Formula, Symmetry, Case, observed, Functional, Remark, Result
MgZn5STe3Se2, Pm, -, -, r2SCAN, -, atomic volume 26 Å³ per atom
NbHfCN, R3m, -, -, PBEsol, -, crystal density 10.97 g/cm³; average nearest-neighbor distance 2.228 angstrom; a 3.164 angstrom; unit-cell edge length c 15.58 angstrom; mean Nb-site bond distance (CN = 6) 2.234 angstrom
ScHf2Fe9, R-3m, +4.5% biaxial strain in the (0001) plane, -, PBEsol, doubtful, E(ε) − E(0) 41.46 meV atom⁻¹
Y6Bi5S, C2/m, -, -, r2SCAN, -, mean Bi-site bond distance (CN = 6) 3.126 angstrom
C10H24Cu2N4O8, P-1, at 8 GPa, -, r2SCAN+D3(BJ), not the ground state; doubtful: two programs disagree under rVV10, calculated band gap Eg 1.2 eV
monoclinic Ti10TaNb, C2/m, +3.6% equibiaxial strain in (001), -, vdW-DF-C09, -, electronic density of states near the Fermi level (within about 0.4 eV) 1.714 states/eV per atom
tetragonal CuInOTe, P4/nmm, -, -, r2SCAN, -, atomic volume 18 Å³ per atom
trigonal Ba2I3Br, P-3m1, -, -, PBEsol, -, E_form -2.0 eV atom⁻¹
trigonal Hf2VS4Se2, P3m1, in the unit cell of Mo2VS4Se2, -, r2SCAN+D3(BJ), -, electronic density of states near the Fermi level (within about 0.2 eV) 0.117 states/eV per atom; near-EF spin polarization 29.96 %; maximum local spin moment 1.043 μB
cubic AuSnSb, F-43m, -, -, PBEsol, -, frequency of the lowest Γ-point optical mode (negative values denote imaginary frequencies) 93.28 cm⁻¹
orthorhombic Li2CaPH, Cmcm, -, -, r2SCAN, -, calculated direct band gap 2.091 eV
beta-TeO2, -, uniaxial [001] strain of -0.8%, unstrained TeO2 (Pbca): volume 15.36 Å³/atom (diffraction), PET-OMat-S+D3(BJ) (machine-learned potential), -, atomic volume 15 Å³ per atom
rhombohedral Cd4HgSe2Te3, R3m, -, -, r2SCAN, -, atomic volume 33 Å³ per atom
tetragonal Y3CoZn2, P4/mmm, -, -, SevenNet-0 (machine-learned potential), -, atomic volume 21 Å³ per atom
tetragonal BaVMnP2, I-4m2, -1.5% equibiaxial strain in (001), -, HSE06, doubtful, net magnetic moment μ 0.4 μB/atom
cubic WRh7, Fm-3m, -, -, GFN1-xTB (tight binding), without LO-TO splitting, highest phonon wavenumber at q = 0 (without LO–TO splitting) 220 cm⁻¹
SrAg3Al2, P6/mmm, -, -, r2SCAN+SOC, -, electronic density of states near the Fermi level (within about 0.2 eV) 0.446 states/eV per atom
hexagonal La2YScO6, P-6m2, uniaxial [0001] strain of -2%, -, HSE06, -, atomic volume 19 Å³ per atom
rhombohedral HfWCSi, R3m, at a pressure of 10 GPa, -, r2SCAN, -, volumetric strain -4.438 %
CN, Pnnm, at 16 GPa, -, r2SCAN, -, atomic volume 6 Å³ per atom
orthorhombic PdCuSbSeS, Cmc2_1, -, -, PBEsol, -, electronic density of states near the Fermi level (within about 0.2 eV) 0.418 states/eV per atom
Hf2TlC MAX phase, -, -, -, r2SCAN, -, atomic volume 18 Å³ per atom
monoclinic YLuH2O2S2, Pm, "+2.4% biaxial strain in (001), no Poisson relaxation", -, HSE06, -, calculated direct band gap 4.316 eV; hole effective mass (harmonic mean over directions) 0.996 m_0; optical transition energy (median) 7.995 eV
hexagonal CsPbSb, P6_3mc, -, -, optPBE-vdW, without LO-TO splitting, highest phonon wavenumber at q = 0 (without LO–TO splitting) 134 cm⁻¹
tetragonal La2Au3Al4Ge, P-4m2, uniaxial [100] strain of -2%, -, HSE06, -, electronic density of states near the Fermi level (within about 0.2 eV) 0.304 states/eV per atom; E(ε) − E(0) 2.624 meV atom⁻¹; uniaxial normal stress (compression negative) -2.174 GPa
ZrNbSi4C6, Pmm2, -, -, MACE-MPA-0 (machine-learned potential), -, incompressibility 186 GPa
Nb6GaGe, Pm-3, -, -, PBEsol+DMFT, -, max. long-lived d moment (PM state) 0.151 μB; largest instantaneous d-shell magnetic moment 1.732 μB; quasiparticle mass enhancement 1.123
NbTiMoS6, P3m1, -, -, vdW-DF-C09, "doubtful: the average over energy may be far from the value at the Fermi level itself, and can even change the other way", electronic density of states near the Fermi level (within about 0.2 eV) 0.460 states/eV per atom
monoclinic C5H10N2S2, C2/c, -, "a = 10.321, b = 8.881, c = 7.556 Å (120 K, X-ray diffraction, on the paper's own axes)", HSE06+D3, -, a 10.44 angstrom; length of lattice vector b 8.804 angstrom; unit-cell edge length c 7.549 angstrom; crystal density 1.556 g/cm³; average nearest-neighbor distance 1.205 angstrom; β (conventional cell) 93.85 degrees
tetragonal Sc3CoAg2, P4/mmm, +2.25% equibiaxial strain in (001), -, PBEsol+DMFT, -, calculated band gap Eg 0.0 eV
tetragonal Nb2MoAl, P4/mmm, -, -, HSE06, -, calculated band gap Eg 0.0 eV
monoclinic FeCo3Pt3, Cm, -, -, PBEsol, -, calculated band gap Eg 0.0 eV